Computed values

Calculations on trigonal In₃Ga₅Se₅S₃ [P3m1] (+1.5% (0001) biaxial strain) with r2SCAN+D3(BJ) yield a volume of 26 Å³ per atom. With HSE06, we obtain for InGa3Al2As2Sb4 [P1] (P1 order with 43% unlike pairs) a volume of 28 Å³ per atom. Calculations on rhombohedral In₄AlN₄As [R3m] with SG4 yield a volume of 16 Å³ per atom. With r2SCAN+D3(BJ), we obtain for triclinic C₄H₈N₂O₂S [P-1] a volume of 9 Å³ per atom. Experiment gives it a volume of 9.64 Å³/atom (173 K, diffraction). Calculations on orthorhombic BaSrPt₂Ge₆ [Amm2] with PBEsol yield a volume of 21 Å³ per atom. With MACE-MPA-0 (machine-learned potential), we obtain for tetragonal Ni₃Co₄ [I4/mmm] a volume of 11 Å³ per atom. Calculations on rhombohedral Sr₂TeI₂ [R-3m] with rVV10 yield a volume of 42 Å³ per atom. With PET-OMat-S (machine-learned potential), we obtain for beta-MoGe2 [I4/mmm] (+2.4% biaxial strain in the (100) plane) a volume of 16 Å³ per atom. Measurements on unstrained MoGe2 (Pnma) find a volume of 15.65 Å³/atom (diffraction). Calculations on tetragonal AgAlTiTe₄ [I-4] with MACE-MPA-0 (machine-learned potential) yield a volume of 34 Å³ per atom. Calculations on TeS [P1] (at 2 GPa) with PBEsol yield a volume of 24 Å³ per atom. With EAM (force field), we obtain for FeCoPd4Ni5 [Cm] (+1.5% biaxial strain in the (001) plane) a volume of 13 Å³ per atom. Calculations on tetragonal CaMg₂Au₂ [I4/mmm] with MACE-MPA-0 (machine-learned potential) yield a volume of 23 Å³ per atom. Calculations on cubic TaCu₂ [Fd-3m] (+1.6% (110) biaxial strain) with PBEsol yield a volume of 13 Å³ per atom. Calculations on tetragonal Ag₂GaBSe₄ [I-42m] with PBEsol yield a volume of 22 Å³ per atom. Calculations on monoclinic C₆N₆O₃ [P2₁] with r2SCAN+D3(BJ) yield a volume of 13 Å³ per atom. Calculations on monoclinic C₁₀H₆B₂F₄N₄ [C2/m] (under 2 GPa) with HSE06+D3(BJ) yield a volume of 9 Å³ per atom. Experiment gives C10H6B2F4N4 (C2/m) at ambient pressure a volume of 11.02 Å³/atom (295 K, diffraction).